Q: What does PET-MAD-S 1.6 (machine-learned potential) give for ZrMoN2 in R-3m, rhombohedral?
A: The Voigt–Reuss–Hill shear modulus is 77.08 GPa, the VRH-averaged elastic modulus E is 209.5 GPa, the C11 is 358.1 GPa, the C12 is 192.3 GPa, the C13 is 196.3 GPa and the C33 is 346.8 GPa.

Task: estimate the SevenNet-l3i5 (machine-learned potential) result for Cd2SeTe in P3m1, trigonal.
Answer: Voigt–Reuss–Hill shear modulus 11.97 GPa, VRH-averaged elastic modulus E 32.42 GPa, C11 53.56 GPa, C12 32.05 GPa, C13 24.80 GPa and C33 62.69 GPa

Task: estimate the PET-OMAD-S (machine-learned potential) result for TaNbSiGe in Pmm2, orthorhombic.
Answer: Voigt–Reuss–Hill shear modulus 55.24 GPa, VRH-averaged elastic modulus E 149.3 GPa, VRH Poisson's ratio 0.351, longitudinal acoustic velocity (polycrystalline average) 5.003 km/s, speed of sound (shear waves, polycrystal) 2.394 km/s and Debye temperature ΘD from the average sound velocity 317.2 K

Task: estimate the SevenNet-l3i5 (machine-learned potential) result for SnGeSi2O8 in P2/m, monoclinic.
Answer: Voigt–Reuss–Hill shear modulus 140.1 GPa and VRH-averaged elastic modulus E 348.9 GPa

Task: estimate the PET-OMat-S (machine-learned potential) result for Al2PAs in Cm, monoclinic.
Answer: Voigt–Reuss–Hill shear modulus 42.81 GPa and VRH-averaged elastic modulus E 107.7 GPa

Q: What does rigid-ion Morse (force field) give for CaSrZr2O6 in Cmmm, orthorhombic?
A: The Voigt–Reuss–Hill shear modulus is 98.66 GPa, the VRH-averaged elastic modulus E is 247.9 GPa and the total-energy difference E − E_Amm2 is -39.32 meV/atom.

Task: estimate the SevenNet-l3i5 (machine-learned potential) result for Mg3SnO in Pm-3m, cubic.
Answer: Voigt–Reuss–Hill shear modulus 30.60 GPa, VRH-averaged elastic modulus E 82.21 GPa, C11 125.0 GPa, C12 68.68 GPa and C44 32.34 GPa

Task: estimate the CHGNet 0.3.0 (machine-learned potential) result for ZnO.
Answer: Voigt–Reuss–Hill shear modulus 32.73 GPa, VRH-averaged elastic modulus E 90.11 GPa, C11 168.0 GPa, C12 107.2 GPa, C13 91.24 GPa and C33 178.5 GPa
Experimentally, ZnO (P63mc) has a shear modulus of 45 GPa (hexagonal, 293 K, polycrystal average from single-crystal data), a Young's modulus of 123.5 GPa (bulk reference value, conventional grain size), a C11 of 207 GPa (300 K), a C12 of 121.1 GPa (single crystal), a C13 of 105.1 GPa (zincite, single crystal, 298 K) and a C33 of 209.5 GPa (300 K).

Q: What does MACE-MPA-0 (machine-learned potential) give for TlSe-type KInS2?
A: The Voigt–Reuss–Hill shear modulus is 13.82 GPa, the VRH-averaged elastic modulus E is 34.68 GPa, the C11 is 40.50 GPa, the C12 is 15.21 GPa, the C13 is 4.22 GPa and the C33 is 90.58 GPa.

Task: estimate the MACE-MPA-0 (machine-learned potential) result for AuAlGa in F-43m, cubic.
Answer: Voigt–Reuss–Hill shear modulus 26.74 GPa, VRH-averaged elastic modulus E 72.73 GPa, C11 110.0 GPa, C12 74.77 GPa, C44 35.35 GPa and VRH Poisson's ratio 0.360

Q: What does DFT (PBE) give for Ga4P3N in P-43m, cubic?
A: The Voigt–Reuss–Hill shear modulus is 56.44 GPa, the VRH-averaged elastic modulus E is 139.9 GPa, the C11 is 143.3 GPa, the C12 is 62.39 GPa, the C44 is 70.56 GPa and the VRH Poisson's ratio is 0.239.

Task: estimate the SevenNet-l3i5 (machine-learned potential) result for rock-salt InP.
Answer: Voigt–Reuss–Hill shear modulus 26.29 GPa, VRH-averaged elastic modulus E 70.66 GPa, C11 123.9 GPa, C12 50.99 GPa, C44 21.08 GPa and VRH Poisson's ratio 0.344
Experimentally, InP (F-43m) has a shear modulus of 33 GPa, a Young's modulus of 86 GPa and a Poisson's ratio of 0.292 (isotropic average of measured elastic constants).

Q: What does MACE-MPA-0 (machine-learned potential) give for SiGeO2S2 in Cmmm, orthorhombic?
A: The Voigt–Reuss–Hill shear modulus is 57.88 GPa and the VRH-averaged elastic modulus E is 143.7 GPa.

Q: What does PET-OMat-S (machine-learned potential) give for PdPtF6 in R-3, rhombohedral?
A: The Voigt–Reuss–Hill shear modulus is 18.18 GPa, the VRH-averaged elastic modulus E is 46.35 GPa, the C11 is 51.65 GPa, the C12 is 12.22 GPa, the C13 is 32.96 GPa and the C33 is 69.91 GPa.

Q: What does MACE-MPA-0 (machine-learned potential) give for Li4Co4PAs3 in Amm2, orthorhombic?
A: The Voigt–Reuss–Hill shear modulus is 34.57 GPa and the VRH-averaged elastic modulus E is 87.49 GPa.

Q: What does MACE-MPA-0+D3(BJ) (machine-learned potential) give for In2SeS in P-6m2?
A: The Voigt–Reuss–Hill shear modulus is 19.95 GPa, the VRH-averaged elastic modulus E is 49.85 GPa, the C11 is 76.76 GPa, the C12 is 28.60 GPa, the C13 is 11.46 GPa and the C33 is 52.52 GPa.